Compound  Symmetry  Case  measured  Method  Volume [Å³/atom]
potassium sodium oxide (KNaO)  F$\bar{4}$3m, no. 216  at 10 gigapascals  -  PET-OMAD-S (machine-learned potential)  15
Fe2PtNi  I4/mmm  -  -  PET-OMat-S (machine-learned potential)  12
ZnGeO$_2$  P4mm, no. 99  -  -  rev-vdW-DF2  15
Ti$_5$NbC$_2$N$_2$  C2, no. 5  -  -  r2SCAN  12
iron cobalt boride (Fe$_5$CoB$_6$)  Amm2, no. 38  -  -  PBE  8
CeMg  Pm-3m  +1.6% uniaxial strain along [001]  unstrained CeMg (Pm-3m): volume 29.61 Å³/atom (diffraction)  PET-OMat-S (machine-learned potential)  28
magnesium nickel chromium oxide (MgNiCr$_4$O$_8$)  F$\bar{4}$3m, no. 216  ε$_{biax}$ = +3.6% in the (111) plane  -  rigid-ion Morse (force field)  11
WTa$_2$GeSi$_4$  Pmm2, no. 25  -  -  r2SCAN  16